First-principles data

crystal	space group	system	functional	remark	result	experiment
trigonal Ga2PAs	P3m1	-	DFT-HSE06	-	theoretical band gap E_g 1.61 eV	Ga2PAs (alloy, F-43m): band gap = 2.0 eV (300 K)
orthorhombic tridymite (silicon(IV) oxide)	C2221	-	BKS (force field)	without LO-TO splitting	highest optical phonon frequency at Γ 1266 cm^-1	SiO2 (rutile (stishovite), P42/mnm): highest zone-centre phonon = 967 cm⁻¹ (Raman scattering)
orthorhombic Sr3PSb	Pmm2	on the lattice of Ca3PSb	DFT-PBEsol	-	nearest-neighbor distance averaged over all atoms 2.919 Å; mean first-shell distance ⟨R⟩ for the Sr site 3.205 Å	-
cubic elemental manganese	Im-3m	-	DFT (LDA)	-	compression modulus 330 GPa	Mn (I-43m): bulk modulus = 119 GPa (298 K)
6H-carborundum	P63mc	started as P63mc (form 2)	revPBE	doubtful: it includes the strain energy of another functional's geometry	enthalpy of formation -0.27 eV per atom	formation enthalpy = -65.2 kJ/mol (6H, 298 K)
trigonal MgZn4CdO6 (magnesium zinc cadmium oxide)	P3m1	-	PET-OMAD-S+D3(BJ) (machine-learned potential)	-	average volume per atom 12.2 Å³ per atom	-
rhombohedral CoMnO3 (cobalt manganese oxide)	R-3	-	DFT-PBEsol	not the ground state	magnetic moment 1.17 Bohr magnetons per atom	saturation moment per atom = 0.144 μB (ilmenite, extrapolated to 0 K and infinite field)
monoclinic YLiO2	P21/c	-2.4% uniaxial strain along [010]	DFT-PBEsol	-	longest Y bond length in the first coordination shell 2.332 Å; ⟨ε_⊥⟩ 0.938 %	-
orthorhombic intermetallic CaGa2	Imma	-	DFT-PBEsol	-	near-Fermi-level density of states (DOS, window half-width ≈ 0.2 eV) 0.314 states/eV per atom; T_m 1183 K	CaGa2 (phase not stated): melting point = 990 °C, or 1263 K (congruent, thermal analysis)
hexagonal LiZnB2 (lithium zinc boride)	P-6m2	-	SevenNet-l3i5 (machine-learned potential)	without LO-TO splitting	highest optical phonon frequency at Γ 1590 cm^-1	-
Ni2In-type SnMn2	P63/mmc	+1% uniaxial strain along [1-100]	DFT-PBE	-	theoretical band gap E_g 0.00 eV	-
rhombohedral Co2OS	R3m	-	PET-OMat-S (machine-learned potential)	doubtful: it relaxed to a cell whose proportions differ from the given one's by over 8%	compression modulus 115 GPa	-